At the mBEEF level, ZrNbSi2Bi2 (space group No. 99) (under uniaxial strain of -2.4% in the [001] direction) shows a volume per atom of 20 Å³ per atom. At the HSEsol level, VRh (space group No. 51) shows a volume per atom of 13 Å³ per atom. In experiments on VRh (P4/mmm), the volume is 13.58 Å³/atom (diffraction). At the DFT-r2SCAN level, Co3Cu4 (space group R3m) shows a volume per atom of 11 Å³ per atom. According to MACE-MPA-0 (machine-learned potential), NiCo2 (space group Fd-3m) has a volume per atom of 12 Å³ per atom. At the SevenNet-l3i5 (machine-learned potential) level, HfCo3B2 (space group No. 191) shows a volume per atom of 10 Å³ per atom. As measured, HfCo3B2 (P6/mmm) has a volume of 10.27 Å³/atom (diffraction). According to r²SCAN+D3(BJ), C5H6IN3O2 (space group P212121) (at 1 GPa) has a volume per atom of 11 Å³ per atom. In the lab, C5H6IN3O2 (P212121) at ambient pressure shows a volume of 12.28 Å³/atom (173 K, diffraction). According to DFT-PBEsol, IrCuNi2Al4 (space group No. 166) has a volume per atom of 12 Å³ per atom. According to DFT-HSE06, BaSrAgBi (space group No. 216) has a volume per atom of 35 Å³ per atom. At the MACE-MPA-0 (machine-learned potential) level, Ag2InGaS4 (space group I-42m) shows a volume per atom of 24 Å³ per atom. According to DFT-r2SCAN, Ti4PbSn (space group P-6m2) has a volume per atom of 19 Å³ per atom. At the PET-OMat-S+D3(BJ) (machine-learned potential) level, OsO4 (space group No. 121) shows a volume per atom of 17 Å³ per atom. Measurements on OsO4 (C2) find a volume of 16.43 Å³/atom (diffraction). At the DFT-HSE06 level, 21H-SiC (space group P3m1) (+2% biaxial strain in the (0001) plane) shows a volume per atom of 11 Å³ per atom. Experiment gives unstrained SiC (R3m) a volume of 10.34 Å³/atom (diffraction).